1. rhombohedral CdCl6Si (R3), isolated sheet, 1L: LDA electron affinity 3.84 eV
2. andalusite (Al2O5Si): PBE+D3(BJ) (remark: doubtful: it includes the strain energy of another functional's geometry) energy of formation -2.95 eV per atom [measured: formation enthalpy = -2592 kJ/mol, or -3.358 eV/atom (298 K, NIST-JANAF thermochemical tables)]
3. monoclinic SSeSn2 (P21/m), isolated sheet, 2L: r²SCAN+rVV10 computed smallest direct gap 1.248 eV
4. rhombohedral CIn2S (11-20) (R3m), t_film = 7.6 Å: PBEsol mean distance to the nearest neighbour 2.231 Å, distance between the film's outermost nuclei 6.020 Å, shortest distance between two atoms 2.100 Å
5. orthorhombic Co2NiSi3Ti3 (Amm2): PBE (remark: without LO-TO splitting) top optical phonon 431 cm⁻¹
6. monoclinic Ge3Si2 (Cm): GFN1-xTB (tight binding) computed band gap 0.28 eV [measured: Si0.4Ge0.6 (alloy, amorphous): optical gap = 1.53 eV (film, hydrogenated (about 10 at.% H), E04 gap (absorption 10^4 cm-1), photothermal deflection spectroscopy)]
7. ilmenite CdSnO3 (R-3): HSE06@PBE computed band gap 2.75 eV [measured: band gap = 3.07 eV (ilmenite)]
8. monoclinic N2SrZn2 (110) (P2/m), t_film = 5.1 Å: r²SCAN+D3(BJ) (remark: doubtful: it includes the strain energy of another functional's geometry) surface energy 0.38 J/m²
9. rhombohedral Al2As5GaIn2 (11-20) (R3m), t_film = 8.3 Å: r²SCAN+rVV10 electron affinity 3.94 eV
10. tetragonal BaO3Ti: PBEsol computed band gap 1.77 eV [measured: band gap = 3.3 eV (tetragonal)]
11. orthorhombic Al3As2GaN2 (Fmm2): PBEsol mean distance from Al to its 2 nearest neighbours 1.968 Å
12. Sn3Si7 (R3m), Bi substituting for Sn (site 2 of 3), 1 in 12: PBEsol lattice constant a 4.097 Å, lattice constant c 49.95 Å, mean distance from the doped site to its 4 nearest neighbours 2.675 Å, change in volume per atom 0.796 %
13. monoclinic Cd4Mg2S9TeZn4 (Cm), short dopant–dopant distance: vdW-DF-C09 (remark: doubtful: it includes the strain energy of another functional's geometry) interaction energy of the pair (negative for attraction) -0.872 eV
14. tetragonal Hf4N3 (I4/mmm), neutral V_N defect (site 2 of 2), 35-site supercell: r²SCAN+D3(BJ)-ATM+SOC density of states within about 0.4 eV of the Fermi level 0.455 states/eV per atom
15. Al2Cu, (101) surface slab, ca. 8 Å thick: r²SCAN (remark: doubtful) density of states within about 0.2 eV of the Fermi level 0.338 states/eV per atom
16. monoclinic AsRe2S7Sn2 (Cm), middle pair: PBE+D3(BJ) shortest distance between the two As atoms 3.398 Å